| crystal | symmetry | case | method | remark | result | lab value |
|---|---|---|---|---|---|---|
| TiCoAg2Al2 | Amm2 | - | DFT-PBE | - | formation energy -0.11 eV atom⁻¹ | - |
| Ga2SbAs | P3m1 | P3m1 ordered phase, 25% dissimilar pairs | PET-OMat-S+D3(BJ) (machine-learned potential) | - | cell volume per atom 25.9 Å³/atom | - |
| TiNI (titanium nitride iodide) | - | nanosheet, uniaxial Δa/a_0 = +1%, with a the shortest lattice vector | DFT-PBEsol | - | electron work function 5.43 eV | - |
| SnZrSr2O6 | Amm2 | - | DFT-PBEsol | - | density 5.795 g cm⁻³; nearest-neighbor distance averaged over all atoms 2.188 angstrom; cell length a 8.155 angstrom; b 5.813 angstrom; length of lattice vector c 5.817 angstrom; average Sn-site bond length (4 nearest neighbors) 2.033 angstrom | - |
| ZrHfSr2O6 | P4/mmm | under an applied pressure of 2 GPa | PBE0@PBE | - | calculated band-gap energy 6.10 eV | - |
| In3ScB2N6 | Cm | - | PET-OMat-S (machine-learned potential) | - | minimum optical phonon frequency ω_min at the Γ point (imaginary modes negative) -456.8 cm^-1 | - |
| TaTe2 (tantalum ditelluride) | - | nanosheet | DFT (LDA) | - | minimum optical phonon frequency ω_min at the Γ point (imaginary modes negative) 106.8 cm^-1 | - |
| NaBH8O7 | P-1 | biaxially strained by -1% in the (001) plane | MACE-MPA-0+D3(BJ) (machine-learned potential) | - | E_strain 0.277 meV per atom; direction-averaged in-plane stress σ_ip (positive for tension) -0.504 GPa | - |
| Ge2SiN4 | P21/m | - | DFT-PBE | - | hole conductivity effective mass (directional harmonic mean) 1.402 m0 | - |
| SiC (silicon carbide) | Imm2 | - | DFT-PBEsol | - | formation energy 0.33 eV atom⁻¹ | SiC (phase not stated): formation enthalpy = -65.3 kJ/mol (298 K) |
| Cu5Au3O4 | C2 | - | DFT-PBEsol | doubtful | formation energy -0.20 eV atom⁻¹ | - |
| Ta2O5 (tantala) | Pmmn | -3% [001] uniaxial strain | PET-OMAD-S (machine-learned potential) | - | cell volume per atom 13.4 Å³/atom | unstrained Ta2O5 (Pmmm): volume = 12.73 Å³/atom (diffraction) |
| Zr2LaKO6 | Fm-3m | - | LDA+U | - | calculated smallest direct gap 2.637 eV | - |
| SnSi2C3 | P63mc | - | DFT-PBEsol | - | static dielectric constant 11.6 | - |
| PtTiSi | F-43m | -0.5% [001] uniaxial strain | RPBE | - | calculated smallest direct gap 1.725 eV | - |
| wurtzite gallium nitride | P63mc | - | PET-OMAD-S (machine-learned potential) | - | cell volume per atom 11.4 Å³/atom | volume = 11.52 Å³/atom (diffraction) |
| InN | F-43m | -4.5% biaxial strain in the (001) plane, other dimensions held | DFT-PBE | - | nearest-neighbor distance averaged over all atoms 2.122 angstrom; minimum first-shell coordination distance d_min of N 2.122 angstrom; maximum first-shell bond length around nitrogen 2.122 angstrom | - |
| Sn2Pt | Fm-3m | at the lattice parameters of PtAl2 | PET-MAD-S 1.6 (machine-learned potential) | - | minimum optical phonon frequency ω_min at the Γ point (imaginary modes negative) 235.8 cm^-1 | - |
| Ge5SiC2 | R3m | biaxially strained by -1% in the (0001) plane | AM05 | - | DOS near E_F (about ±0.2 eV) 0.111 states/eV per atom; E_strain 1.998 meV per atom; direction-averaged in-plane stress σ_ip (positive for tension) -1.744 GPa | - |
| fcc nickel | - | - | DFT-PBEsol | - | C12 183.1 GPa; C44 148.8 GPa; maximum atom-resolved spin moment 0.653 Bohr magnetons | C12 = 154.9 GPa (fcc, 298 K), C44 = 124.2 GPa (single crystal, 298 K), ordered moment = 0.6 μB (for Ni, reduced to saturation at 0 K) |
| NiPd2PtGe4 | Pm | - | PET-OMat-S (machine-learned potential) | - | isotropic shear modulus μ (Hill approximation) 45.93 GPa; Hill-averaged Young's modulus 123.0 GPa | - |
| SnSi3 | R3m | +1.5% uniaxial strain along [0001] | RPBE | without LO-TO splitting | top zone-centre optical mode 447 cm^-1 | - |
| ScHF | F-43m | - | DFT-PBE | - | K_0 96 GPa | - |
| AgCrO2 (silver chromite) | C2/m | biaxially strained by -2% in the (100) plane | MACE-MPA-0 (machine-learned potential) | doubtful | E_strain 8.516 meV per atom; direction-averaged in-plane stress σ_ip (positive for tension) -5.277 GPa | - |
| Zn3SSe2 | P3m1 | +1% uniaxial deformation along [1-100], cell otherwise fixed | PET-OMat-S+D3(BJ) (machine-learned potential) | - | E_strain 0.787 meV per atom; longitudinal stress in uniaxial tension (+) or compression (−) 1.138 GPa | - |
| Zr4CN | P2/c | - | SevenNet-0 (machine-learned potential) | - | isotropic shear modulus μ (Hill approximation) 49.07 GPa; Hill-averaged Young's modulus 133.2 GPa | - |
| GeSi2O6 | C2 | -2.4% uniaxial strain along [001], other dimensions held | HSE06@PBE | - | calculated band-gap energy 6.53 eV | - |
| Ag2PdO2 | Immm | at 2 GPa | DFT-PBE | - | cell length a 3.022 angstrom; b 4.563 angstrom; length of lattice vector c 10.06 angstrom; density 8.477 g cm⁻³; nearest-neighbor distance averaged over all atoms 2.147 angstrom; minimum first-shell coordination distance d_min of Pd 2.057 angstrom | Ag2PdO2 (Immm): a = 3.008 Å (X-ray powder diffraction, on the paper's own axes) |
| Ti5ZrN6 | C2/m | +2.4% [010] uniaxial strain | PET-OMAD-S (machine-learned potential) | - | cell volume per atom 9.8 Å³/atom | - |
| Sr2OCl2 | Cmmm | - | DFT (r2SCAN) | - | cell volume per atom 24.1 Å³/atom | - |
| Ti2SnPb3O9 | Cmmm | - | hybrid DFT (HSE06) | - | calculated smallest direct gap 3.624 eV | - |
| Hg3Cd5Te8 | Pm | biaxially strained by -3% in the (010) plane | DFT (LDA) | - | cell length a 7.621 angstrom; b 4.713 angstrom; length of lattice vector c 14.47 angstrom; density 6.982 g cm⁻³; nearest-neighbor distance averaged over all atoms 2.752 angstrom; minimum first-shell coordination distance d_min of Hg 2.749 angstrom | - |